DFT results

BiSF in Pnma by rVV10 → calculated band gap 1.77 eV
half-Heusler MgPtSb in F-43m by MN12-SX → calculated band gap 0.00 eV
monoclinic ZrTiSe<sub>4</sub>Br<sub>4</sub> in C2, #5 by r2SCANh → calculated band gap 1.73 eV
cubic Li<sub>2</sub>AuGa in F-43m, #216 by optB86b-vdW → calculated band gap 0.00 eV
Ga4Al3N7 in R3m by HISS → calculated band gap 3.91 eV
rhombohedral FeZnSn<sub>2</sub>O<sub>6</sub> in R3, #146 by HSE06 (remark: doubtful: the cell's symmetry or starting geometry may have kept it from a lower structure) → calculated band gap 0.00 eV
PbSr3S4 in P4/mmm, on the lattice of BaSr3S4 by DD-r2SCANH → calculated band gap 2.56 eV
tetragonal Sr<sub>2</sub>TaO<sub>4</sub> in I4/mmm, #139, under 2 GPa by HSE12 → calculated band gap 0.00 eV
beta-tellurium trioxide, +1.6% uniaxial deformation along [0001] by evGW@r2SCAN → calculated band gap 3.86 eV [lab value: unstrained TeO3 (VF3-type rhombohedral (phase I, beta-TeO3), R-3c): band gap 3.25 eV (powder)]
AuCuHgGeS4 in I-4 by HSE06 → calculated band gap 0.73 eV
monoclinic LiCu<sub>2</sub>VSe<sub>2</sub>S<sub>2</sub> in P2, #3 by DD-r2SCANH → calculated band gap 2.26 eV
rhombohedral BeCdZn<sub>2</sub>Se<sub>4</sub> in R3m, #160, fixed BeCdZn<sub>2</sub>S<sub>4</sub> cell by HSE06 → calculated band gap 2.52 eV
Ga5AlN6 in P31m by HSE06 → calculated band gap 3.59 eV
Ti2VBi in P4/mmm by OFR2 → calculated band gap 0.00 eV
SnSe2O6 in P21/c by HSE06 → calculated band gap 4.94 eV
tetragonal HfZr<sub>2</sub>Cu in P4/mmm, #123 by sX-LDA → calculated band gap 0.00 eV
rhombohedral Cd<sub>3</sub>Zn<sub>2</sub>S<sub>3</sub>Se<sub>2</sub> in R3m, #160 by PBEsol+SOC → calculated band gap 0.90 eV
AuAg2 in C2/m by HISS → calculated band gap 0.00 eV
Cu2O in Pn-3m by r²SCAN → calculated band gap 0.79 eV [lab value: band gap 2.17 eV (cubic, 298 K)]
tetragonal RhNi<sub>2</sub>Mg<sub>3</sub> in P4/mmm, #123 by HSE06 → calculated band gap 0.00 eV
chalcostibite CuSbS2 in Pnma, +2.4% biaxial strain in the (100) plane, other dimensions held by HSE06 → calculated band gap 1.33 eV [lab value: unstrained CuSbS2 (Pnma): band gap 1.5 eV]
CdNi2AuN in P4/mmm by HSE06 → calculated band gap 0.00 eV
ScRh3C in Pm-3m by MS2 → calculated band gap 0.00 eV
tetragonal Ga<sub>2</sub>AlP<sub>2</sub>As in I-4m2, #119, -2.25% biaxial strain parallel to (001), zero out-of-plane strain by DD-RSH-CAM → calculated band gap 1.93 eV
tetragonal ZrNb<sub>2</sub>Mo<sub>3</sub> in P4/mmm, #123 by rev-vdW-DF2 → calculated band gap 0.00 eV
tetragonal YInCu in I4mm, #107 by HSE12s → calculated band gap 0.00 eV
rhombohedral Ba<sub>4</sub>SSe<sub>3</sub> in R-3m, #166 by MS-B86bl → calculated band gap 2.34 eV
tetragonal SrNbNO<sub>2</sub> in P4mm, #99 by HSE06 → calculated band gap 2.93 eV [lab value: SrNbNO2 (perovskite, I4/mcm): band gap 1.8 eV (powder, UV-vis diffuse reflectance spectroscopy)]
tetragonal Cu<sub>3</sub>Sc<sub>3</sub>SiSe<sub>8</sub> in P-4, #81, biaxial ε<sub>∥</sub> = -1.2%, (001) plane by PBEsol → calculated band gap 1.09 eV
rhombohedral Ba<sub>2</sub>LaTaO<sub>6</sub> in R-3, #148 by HSE06 → calculated band gap 5.15 eV
monoclinic La<sub>3</sub>Tl<sub>3</sub>S<sub>3</sub>Te<sub>2</sub>Se in Cm, #8 by HSE06 → calculated band gap 2.32 eV
orthorhombic barium monosilicide (BaSi) in Cmcm, #63 by LAK → calculated band gap 0.00 eV